Simulation summary

Crystal	Space group	System	observed	Theory	Remark	Result
AuSn$_{8}$Sb	C222, #21	ε$_{biax}$ = +2.25% in the (001) plane, all other strains zero	-	PET-OMAD-S (machine-learned potential)	-	strain energy 9.262 meV per atom; direction-averaged in-plane stress σ$_{ip}$ (positive for tension) 2.311 GPa
MgZnO$_{2}$	P3m1, #156	-	-	MACE-MPA-0 (machine-learned potential)	without LO-TO splitting	highest Γ-point phonon frequency 507 cm^-1
anatase HfO$_{2}$	I4$_{1}$/amd, #141	-	HfO2 (amorphous): band gap 5.7 eV (electron energy loss spectroscopy)	r2SCAN	-	calculated bandgap energy 4.59 eV
PbMg$_{2}$SeTe$_{2}$	Imm2, #44	uniaxial [010] strain of -1%	-	SCAN	-	effective mass of electrons 0.57 m_0
Mg$_{3}$ZrHf$_{2}$O$_{9}$	P4/mmm, #123	-	-	PBEsol	without LO-TO splitting	highest Γ-point phonon frequency 858 cm^-1
4H diamond (C)	-	-	C (diamond, Fd-3m): smallest direct gap 7.3 eV	PBE	-	calculated minimum direct band gap 5.289 eV
TiO$_{2}$	P3$_{1}$21, #152	uniaxial [11$\bar{2}$0] strain of +0.5%	unstrained TiO2 (anatase, I41/amd): hole mass 0.8 m_e	r2SCAN	doubtful	hole effective mass m$_{h}$* harmonically averaged over directions 1.706 m_0
anti-K2NiF4-type Ca$_{4}$Bi$_{2}$O	-	-	-	PBEsol+D4+SOC	-	atomic volume 25.3 Å^3/atom
rock salt SnSb	Fm$\bar{3}$m, #225	ε = +1% along [001], all other strain components zero	-	LDA	-	softest optical mode frequency at q = 0 (negative if unstable) 64.49 cm^-1
SnSiO$_{4}$	Cmmm, #65	biaxial ε$_{∥}$ = +1.2%, (010) plane	-	RPBE	-	atomic volume 10.8 Å^3/atom
In$_{2}$TeSe	R3m, #160	-	-	PBE+D3(BJ)	-	softest optical mode frequency at q = 0 (negative if unstable) 35.40 cm^-1
HfVN2	P-6m2	-	-	PBE	-	atomic volume 10.3 Å^3/atom
Sn$_{2}$ZnO$_{3}$	-	two-dimensional crystal, strained +4% along both in-plane axes	-	r2SCAN	doubtful: it relaxed to a cell whose proportions differ from the given one's by over 8%	conduction band minimum below the vacuum level 2.77 eV
PbBr$_{2}$	Cmce, #64	-	PbBr2 (Pnma): optical gap 3.97 eV (8 K, polarized reflectance)	PBE0@PBE	doubtful: a label or description may not fit the structure that was computed	calculated bandgap energy 4.02 eV
TlYGe$_{2}$N$_{4}$	I$\bar{4}$, #82	-	-	PBEsol	-	calculated bandgap energy 0.74 eV
AlCu	Pm$\bar{3}$m, #221	external pressure of 4 GPa	-	LDA	-	electronic density of states near the Fermi level (within about 0.2 eV) 0.324 states/eV per atom